First-principles data

ThCu2P2 in P-3m1 | r2SCAN+rVV10 | static dielectric constant 29.8
Cu2MgGeSe4 in Pc | r2SCAN meta-GGA | electronic permittivity by r2SCAN 9.05
Bi2O2(TeO3) in Cm | r2SCAN+rVV10 | computed least direct gap 2.28 eV; vs observed: Bi2O2(TeO3) (Aem2): band gap = 3.21 eV
H-phase Ti2CS | r2SCAN meta-GGA | net magnetic moment 0.00 μB/atom
NaOH·H2O in Pc | rev-vdW-DF2 | formation energy -1.23 eV/atom; vs observed: NaOH(H2O) (Pbca): formation enthalpy = -732.7 kJ/mol, or -1.266 eV/atom (298 K)
B1 NbC | PET-OMAD, quasi-harmonic to first order, on a structure that the potential relaxed and DFT didn't | thermal expansion along c at 300 K by a learned potential 8.7 10⁻⁶/K; vs observed: linear thermal expansion coefficient = 6.6 10⁻⁶/K (298 K)
potassium bromide KBr3 in Pbca | r2SCAN+rVV10 | computed least direct gap 2.42 eV
lithium magnesium sulfide Li2Mg2S3 in R-3m | r2SCAN meta-GGA | formation energy -1.58 eV/atom
YRh3B2 in P6/mmm | r2SCAN meta-GGA | logarithmic mean energy of the phonons that couple in r2SCAN 13.5 meV | London penetration depth without defects in r2SCAN 53 nm | coherence length without defects in r2SCAN 100 nm | spread of the superconducting gap over the Fermi surface in r2SCAN 96 % | product of λ and the phonons' mean square energy in r2SCAN 429 meV² | thermodynamic critical field at 0 K 47 mT
RbSn(CO3)F in P3m1 | DFT (PBE) | net magnetic moment 0.00 μB/atom
copper titanium telluride CuTiTe2 in P3m1 | r2SCAN meta-GGA | volume 24.5 Å³/atom
zinc carbide ZnC2 in P-6m2 | DFT-LDA | volume 10.7 Å³/atom